Computed values

cubic SrSnO3 (Pm-3m); DFT-LDA; volume: 13 Å³ per atom; vs lab value: SrSnO3 (Pnma): volume = 13.07 Å³/atom (diffraction)
ReW4 (C2/m); DFT (PBE); volume: 16 Å³ per atom
Ge2Si3 (C2/m); SevenNet-l3i5 (machine-learned potential); volume: 22 Å³ per atom
Ga3InAl2As6 (Cm); DFT (PBEsol); volume: 24 Å³ per atom
In2AsSb (Pmn2_1); DFT (PBEsol); volume: 32 Å³ per atom
PdP2 (C2/c); r2SCAN meta-GGA; volume: 17 Å³ per atom
B4N3P (Cm); DFT (PBEsol); volume: 7 Å³ per atom
SnSTe (P3m1); r²SCAN+D3(BJ); volume: 27 Å³ per atom
HfZn2GeO6 (R3); MACE-MPA-0+D3(BJ) (machine-learned potential); volume: 11 Å³ per atom
zircon-type YAsO4; r2SCAN meta-GGA; volume: 13 Å³ per atom; vs lab value: volume = 12.40 Å³/atom (diffraction)
BiAu2In (P-6m2); DFT (PBEsol); volume: 24 Å³ per atom
PtPdNa4As4 (C2/m); DFT (PBE); volume: 23 Å³ per atom
rock-salt PbS (Fm-3m); PET-MAD-S 1.6 (machine-learned potential); volume: 27 Å³ per atom; vs lab value: volume = 25.91 Å³/atom (150 K, diffraction)
ilmenite NbNaO3; MACE-MPA-0 (machine-learned potential); volume: 14 Å³ per atom; vs lab value: volume = 12.83 Å³/atom (diffraction)
NbTa3O10 (Pm); SevenNet-0+D3(BJ) (machine-learned potential) (remark: doubtful: it relaxed to a cell whose proportions differ from the given one's by over 8%); volume: 17 Å³ per atom
SnGe (R-3m); MACE-MPA-0 (machine-learned potential); volume: 29 Å³ per atom
CdSiSeTe2 (R3m); DFT-LDA; volume: 25 Å³ per atom
CdSiN2 (R3m); MACE-MPA-0+D3(BJ) (machine-learned potential); volume: 12 Å³ per atom
WGe2 (I4/mmm); DFT (PBE); volume: 15 Å³ per atom
WO3 (Pm-3m); DFT (PBEsol); volume: 14 Å³ per atom; vs lab value: WO3 (P21/c): volume = 13.24 Å³/atom (diffraction)
GeSiO4 (Cmmm); SevenNet-0 (machine-learned potential); volume: 9 Å³ per atom
Pt3NiSi4 (Pm); AM05; volume: 14 Å³ per atom
SnSiO4 (Pmn2_1); DFT (PBE); volume: 10 Å³ per atom
Fe2P-type Pd2Ge; DFT (PBEsol); volume: 15 Å³ per atom